{"compound": "AgTlSe", "space_group": "Pnma", "observed": "volume 25.11 Å³/atom (diffraction)", "method": "DFT-HSE06", "volume [Å³ per atom]": 25.1}
{"compound": "Zr3Te2S2Se2", "space_group": "Cm, #8", "method": "rVV10", "volume [Å³ per atom]": 27.1}
{"compound": "FeCoPt2", "space_group": "P4/mmm, #123", "method": "DFT-r2SCAN", "volume [Å³ per atom]": 13.7}
{"compound": "BaCu2", "space_group": "Fd-3m, #227", "method": "DFT-PBEsol", "volume [Å³ per atom]": 19.9}
{"compound": "NaAuTe", "space_group": "F-43m, #216", "observed": "NaAuTe (P63/mmc): volume 25.54 Å³/atom (diffraction)", "method": "DFT-PBEsol", "volume [Å³ per atom]": 24.4}
{"compound": "ordered MoOBr3.5Cl0.5", "space_group": "P1, #1", "method": "HSE06+D3(BJ)", "volume [Å³ per atom]": 25.1}
{"compound": "GaAl5Sb5As", "space_group": "Cm, #8", "method": "PET-OMAD-S (machine-learned potential)", "volume [Å³ per atom]": 27.9}
{"compound": "Sr2ZnO2Br2", "space_group": "C2/m", "method": "MACE-MPA-0 (machine-learned potential)", "volume [Å³ per atom]": 22.4}
{"compound": "GaAl2As3", "space_group": "Imm2, #44", "system": "at 3 gigapascals", "method": "PET-OMat-S (machine-learned potential)", "volume [Å³ per atom]": 22.7}
{"compound": "Ga5AlPN5", "space_group": "P3m1, #156", "method": "DFT-PBEsol", "volume [Å³ per atom]": 12.4}
{"compound": "Mg3SSe2", "space_group": "Immm", "method": "SOGGA11", "volume [Å³ per atom]": 19.4}
{"compound": "NaBaSb", "space_group": "P4/nmm", "method": "DFT-r2SCAN", "volume [Å³ per atom]": 35.6}
{"compound": "Ta4Pd5Pt", "space_group": "Cmmm, #65", "method": "r2SCAN+rVV10", "volume [Å³ per atom]": 15.7}
{"compound": "AlSb", "observed": "volume 28.86 Å³/atom (diffraction)", "method": "AFQMC", "volume [Å³ per atom]": 28.9}
{"compound": "Rb2NbSeCl5", "space_group": "I4mm", "system": "at 2 GPa", "method": "r2SCAN+D3(BJ)", "volume [Å³ per atom]": 25.9}
{"compound": "Ca2SnPb3Te6", "space_group": "C2, #5", "method": "DFT-HSE06", "volume [Å³ per atom]": 33.7}
{"compound": "Ni2B", "space_group": "I4/mcm, #140", "observed": "volume 8.82 Å³/atom (diffraction)", "method": "DFT-r2SCAN", "volume [Å³ per atom]": 8.5}
{"compound": "ZnAlNO", "space_group": "Pmc21, #26", "method": "DFT-r2SCAN", "volume [Å³ per atom]": 11.0}
{"compound": "Rb5NaS2Te", "space_group": "P4/mmm, #123", "method": "TM", "volume [Å³ per atom]": 48.7}
{"compound": "Sb2PS2", "space_group": "C2/m, #12", "method": "r2SCAN+D3(BJ)", "volume [Å³ per atom]": 23.5}
{"compound": "InGeTe2", "space_group": "R-3m, #166", "system": "biaxially strained by -1.5% in the (0001) plane", "method": "PET-OMAD-S (machine-learned potential)", "volume [Å³ per atom]": 26.9}
{"compound": "LaTiNO2", "space_group": "I212121, #24", "method": "r2SCAN+rVV10", "volume [Å³ per atom]": 12.2}
{"compound": "HfAsN", "space_group": "P4/nmm, #129", "method": "TM", "volume [Å³ per atom]": 16.0}
{"compound": "Sn4TiS4Se6", "space_group": "P3m1, #156", "method": "HSE06+D3(BJ)", "volume [Å³ per atom]": 22.7}
{"compound": "1T-SnS2", "system": "+1.6% uniaxial strain parallel to [11-20]", "method": "HSE06+D3(BJ)", "volume [Å³ per atom]": 21.8}
{"compound": "MgSe2", "space_group": "C2/m, #12", "method": "HSE03", "volume [Å³ per atom]": 24.7}
{"compound": "ordered Sn0.6Si0.3Ge0.1", "space_group": "R3m, #160", "method": "GFN1-xTB (tight binding)", "volume [Å³ per atom]": 28.9}
{"compound": "Zr2InN", "space_group": "P63/mmc, #194", "system": "+0.75% uniaxial strain parallel to [0001]", "method": "PET-OMat-S (machine-learned potential)", "volume [Å³ per atom]": 17.8}
{"compound": "Mg3Pd6Ag2Au", "space_group": "C2/m", "method": "DFT-r2SCAN", "volume [Å³ per atom]": 15.8}
{"compound": "LiAlSe2", "space_group": "I-42d, #122", "method": "WC", "volume [Å³ per atom]": 23.1}
{"compound": "ordered WS1.5Te0.5", "space_group": "P3m1, #156", "system": "+1% uniaxial strain parallel to [11-20]", "method": "r2SCAN+D3(BJ)", "volume [Å³ per atom]": 19.7}
{"compound": "NaRa2O6Br", "space_group": "Fm-3m", "method": "N12-SX", "volume [Å³ per atom]": 14.7}